Computed values

crystal & space group & case & theory & remark & net moment [μB/atom] & measured \\
\hline
orthorhombic AlCoNi & Cmcm & - & DFT-r2SCAN & - & 0.58 & - \\
orthorhombic Ni2Rh3CoAl2 & Fmmm & - & DFT-PBEsol & - & 0.29 & - \\
orthorhombic Pt2MnMg & Pmmm & pressurized to 4.5 GPa & DFT-HSE06 & - & 0.00 & - \\
MnPdNi2 & P4/mmm & - & DFT-HSE06 & doubtful: it relaxed to a cell whose proportions differ from the given one's by over 8% & 1.50 & - \\
monoclinic Pt2FeSc & C2/m & - & DFT-PBEsol & - & 0.69 & - \\
tetragonal NiFe2Ta & P4/mmm & pressurized to 2.5 GPa & WC & - & 0.67 & - \\
CaCrF6 & R-3m & - & PBEsol+SOC & - & 0.25 & - \\
orthorhombic CrSe2 & Cmcm & - & rVV10+SOC & - & 0.00 & - \\
Ti5MoN6 & P-62m & - & BEEF-vdW & - & 0.24 & - \\
tetragonal FeLaGe & I41md & - & DFT-HSE06 & not the ground state & 1.00 & - \\
cubic AlNiMoW & F-43m & using the TaMoNiAl cell parameters & SOGGA11 & - & 0.00 & - \\
tetragonal Co2B & I4/mcm & - & optB88-vdW & - & 0.61 & saturation moment per atom = 0.507 μB (printed per 3d atom) \\
MnNiIrPt & Pmmm & - & DFT-HSE06 & - & 1.51 & - \\
tetragonal SnFeCo2 & P4/mmm & - & TM & - & 1.40 & SnFeCo2 (Fm-3m): saturation moment per atom = 1.295 μB (film, 5 K, magnetometry) \\
tetragonal Au4MnHf & P4/mmm & pressurized to 4 GPa & MS-B86bl & - & 0.69 & - \\
tetragonal Zn2Ti3Ge & P4/mmm & - & DFT-r2SCAN & - & 0.20 & - \\
orthorhombic In9MoNb2 & Fmmm & - & DFT-r2SCAN & - & 0.07 & - \\
cubic MnMo2Fe & F-43m & - & DFT-r2SCAN & - & 1.03 & - \\
monoclinic NiCo3Rh2 & C2/m & uniaxial [001] strain of -1% & DFT-PBEsol & - & 1.08 & - \\
monoclinic Ag2CuNi & C2/m & - & DFT (LDA) & - & 0.00 & - \\
full-Heusler Mn2TiSi & - & - & mBEEF & doubtful & 0.50 & - \\
L10 PtFe & P4/mmm & - & MS-PBEl & - & 1.72 & net moment = 1.7 μB/atom \\
tetragonal Al3RuMn2 & P4/mmm & - & DFT-HSE06 & - & 1.27 & - \\
cubic CrNb3C4 & Pm-3m & +2% biaxial strain parallel to (001), zero out-of-plane strain & LAK & - & 0.31 & - \\
rhombohedral IrNaF6 & R-3 & uniaxially strained by +3% along [1-100], zero transverse strain & DFT-HSE06 & - & 0.25 & - \\
orthorhombic RhMnSrAs2 & F222 & - & DFT-HSE06 & doubtful: it relaxed to a cell whose proportions differ from the given one's by over 8% & 0.00 & - \\
orthorhombic CrHf2N3 & Immm & - & HISS & - & 0.58 & - \\
TiAl3-type Pt3V & - & uniaxial [110] strain of +0.75% & DFT-HSE06 & - & 0.30 & unstrained Pt3V (I4/mmm): saturation moment per atom = 0.025 μB (4.2 K, high-field magnetization to 150 kOe) \\
CoCu4Sn & F-43m & - & MS1 & not the ground state; doubtful: the cell isn't fully relaxed & 0.29 & - \\
AlB2-type CrB2 & - & under +1.5% shear between [1-100] and [11-20] & DFT (LDA) & - & 0.00 & - \\
tetragonal Fe2GdSi2 & I4/mmm & using the LaFe2Si2 cell parameters & PBEsol+SOC & - & 1.38 & - \\
cubic CoSc & Pm-3m & - & DFT (LDA) & - & 0.00 & - \\